First-principles data

Formula	Space group	Case	Functional	Remark	Result	measured
trigonal Ge2SbScTe5	P3m1, trigonal	(0001) biaxial strain, ε = +1.2%	rVV10	-	lattice constant a 4.318 Å; lattice constant c 17.03 Å; density 5.737 g/cm³; mean distance to the nearest neighbour 2.964 Å; shortest distance from Te to its first shell of neighbours 2.927 Å; longest distance from Te to its first shell of neighbours 3.180 Å	-
tetragonal Sc2AlN3	I4/mmm, tetragonal	(110) biaxial strain, ε = +2.4%	GGA-PBE	-	lattice constant a 3.142 Å; lattice constant c 13.38 Å; density 3.999 g/cm³; mean distance to the nearest neighbour 2.143 Å; shortest distance from Al to its first shell of neighbours 2.126 Å; longest distance from Al to its first shell of neighbours 2.263 Å	-
trigonal Sr3GeS	P3m1, trigonal	-	GGA-PBEsol	-	lattice constant a 4.850 Å; lattice constant c 8.329 Å; density 3.597 g/cm³; mean distance to the nearest neighbour 3.021 Å; shortest distance from S to its first shell of neighbours 2.978 Å; longest distance from S to its first shell of neighbours 3.079 Å	-
orthorhombic SnSi3O8	Pmmm, orthorhombic	-	GGA-PBEsol	-	lattice constant a 2.816 Å; lattice constant b 6.159 Å; lattice constant c 6.214 Å; density 5.099 g/cm³; mean distance to the nearest neighbour 1.806 Å; shortest distance from Si to its first shell of neighbours 1.713 Å	-
monoclinic Mo3ReS4Te4	Pm, monoclinic	pressurized to 0.5 GPa	r2SCAN+D3(BJ)	-	lattice constant a 5.943 Å; lattice constant b 3.282 Å; lattice constant c 12.98 Å; density 7.309 g/cm³; mean distance to the nearest neighbour 2.517 Å; shortest distance from S to its first shell of neighbours 2.391 Å	-
CaFe4P2	P42/mnm	-	GGA-PBE	-	lattice constant a 7.032 Å; lattice constant c 3.601 Å	-
orthorhombic Ta2SiGe	Pmmm, orthorhombic	-	GGA-PBE	-	lattice constant a 3.578 Å; lattice constant b 3.844 Å; lattice constant c 4.780 Å; density 11.68 g/cm³; mean distance to the nearest neighbour 2.626 Å; shortest distance from Ge to its first shell of neighbours 2.626 Å	-
orthorhombic Ru2GeSi	Pmn21, orthorhombic	(001) biaxial strain, ε = +1%	GGA-PBEsol	-	lattice constant a 3.004 Å; lattice constant b 5.920 Å; lattice constant c 6.317 Å; density 8.953 g/cm³; mean distance to the nearest neighbour 2.466 Å; shortest distance from Ru to its first shell of neighbours 2.447 Å	-
monoclinic Ga5PAs4	Cm, monoclinic	-	r²SCAN	-	lattice constant a 13.18 Å; lattice constant b 3.979 Å; lattice constant c 9.737 Å; density 5.077 g/cm³; mean distance to the nearest neighbour 2.417 Å; β of the conventional cell 119.5 °	-
Ti2Si3C5	P3m1	+0.8% uniaxial strain along [1-100]	GGA-PBE	-	lattice constant a 3.198 Å; lattice constant c 13.16 Å; density 3.435 g/cm³; mean distance to the nearest neighbour 1.932 Å; shortest distance from C to its first shell of neighbours 1.868 Å; longest distance from C to its first shell of neighbours 2.101 Å	-
tetragonal MnFeSe2	P-4m2, tetragonal	-	rev-vdW-DF2	-	lattice constant a 3.541 Å; lattice constant c 5.775 Å; density 6.162 g/cm³; mean distance to the nearest neighbour 2.375 Å; shortest distance from Fe to its first shell of neighbours 2.375 Å; longest distance from Fe to its first shell of neighbours 2.504 Å	-
monoclinic Sc5InN6	P2/m, monoclinic	-1% uniaxial deformation along [010]	GGA-PBE	-	lattice constant a 5.588 Å; lattice constant b 3.190 Å; lattice constant c 7.887 Å; density 5.003 g/cm³; mean distance to the nearest neighbour 2.246 Å; shortest distance from N to its first shell of neighbours 2.222 Å	-
orthorhombic Ti2Nb3Mo3	Pmm2, orthorhombic	(010) biaxial strain, ε = +2.4%	r²SCAN	-	lattice constant a 4.548 Å; lattice constant b 4.501 Å; lattice constant c 6.605 Å; density 8.135 g/cm³; mean distance to the nearest neighbour 2.770 Å; shortest distance from Nb to its first shell of neighbours 2.742 Å	-
tetragonal Li2BC2	I4/mmm, tetragonal	-	GGA-PBE	-	lattice constant a 2.889 Å; lattice constant c 11.76 Å; density 1.649 g/cm³; mean distance to the nearest neighbour 1.738 Å	-
orthorhombic Fe7Pt8Ni	Cmmm, orthorhombic	-	GGA-PBEsol	-	lattice constant a 10.75 Å; lattice constant b 14.79 Å; lattice constant c 2.683 Å; density 15.65 g/cm³; mean distance to the nearest neighbour 2.646 Å; shortest distance from Pt to its first shell of neighbours 2.643 Å	-
monoclinic SnSiO4	C2, monoclinic	(010) biaxial strain, ε = +1%	LDA	-	lattice constant a 5.215 Å; lattice constant b 9.186 Å; lattice constant c 8.783 Å; density 3.328 g/cm³; mean distance to the nearest neighbour 1.690 Å; shortest distance from Sn to its first shell of neighbours 1.903 Å	-
tetragonal LaPt2Si2	P4/nmm, tetragonal	-	GGA-PBEsol	-	lattice constant a 4.266 Å; lattice constant c 9.832 Å; density 10.86 g/cm³; mean distance to the nearest neighbour 2.605 Å	a = 4.291, c = 9.836 Å (polycrystal, 295 K, powder X-ray diffraction)
VMo2N3	P-6m2	+1.6% biaxial strain in the (11-20) plane	GGA-PBEsol	-	lattice constant a 2.825 Å; lattice constant c 16.82 Å; density 8.251 g/cm³; mean distance to the nearest neighbour 2.125 Å; shortest distance from Mo to its first shell of neighbours 2.159 Å; longest distance from Mo to its first shell of neighbours 2.187 Å	-
trigonal Cr2Si	P-3m1, trigonal	-	GGA-PBE	doubtful	lattice constant a 4.081 Å; lattice constant c 4.957 Å; density 6.135 g/cm³; mean distance to the nearest neighbour 2.449 Å; shortest distance from Cr to its first shell of neighbours 2.434 Å; longest distance from Cr to its first shell of neighbours 2.938 Å	-
GaAl2AsSb2	Imm2	-	r²SCAN	-	lattice constant a 4.255 Å; lattice constant b 12.74 Å; lattice constant c 5.997 Å; density 4.516 g/cm³; mean distance to the nearest neighbour 2.536 Å	-
orthorhombic CuBiSe2	Pmmn, orthorhombic	(010) biaxial strain, ε = +2.4%	PBE+D3(BJ)	-	lattice constant a 4.039 Å; lattice constant b 4.035 Å; lattice constant c 11.52 Å; density 7.611 g/cm³; mean distance to the nearest neighbour 2.693 Å; shortest distance from Bi to its first shell of neighbours 2.977 Å	-
rhombohedral Al2PAs	R3m, rhombohedral	(0001) biaxial strain, ε = -0.5%	GGA-PBEsol	-	lattice constant a 3.923 Å; lattice constant c 19.36 Å; density 3.085 g/cm³; mean distance to the nearest neighbour 2.389 Å; shortest distance from Al to its first shell of neighbours 2.370 Å; longest distance from Al to its first shell of neighbours 2.455 Å	-
La4Ni3O10	I4/mmm	+0.5% uniaxial strain along [001]	GGA-PBEsol	-	lattice constant a 3.794 Å; lattice constant c 27.57 Å; density 7.462 g/cm³; mean distance to the nearest neighbour 2.067 Å; shortest distance from O to its first shell of neighbours 1.897 Å; longest distance from O to its first shell of neighbours 2.086 Å	unstrained La4Ni3O10 (Fmmm): density = 7.16 g/cm³ (powder, 298 K, from literature cell parameters, X-ray density); unstrained La4Ni3O10 (I4/mmm): a = 3.843, c = 27.942 Å (single crystal, 301.15 K, single-crystal X-ray diffraction)
rhombohedral ZrTi3N4	R-3m, rhombohedral	(0001) biaxial strain, ε = +0.8%	GGA-PBEsol	-	lattice constant a 3.063 Å; lattice constant c 29.62 Å; density 6.020 g/cm³; mean distance to the nearest neighbour 2.142 Å; shortest distance from Zr to its first shell of neighbours 2.241 Å; longest distance from Zr to its first shell of neighbours 2.241 Å	-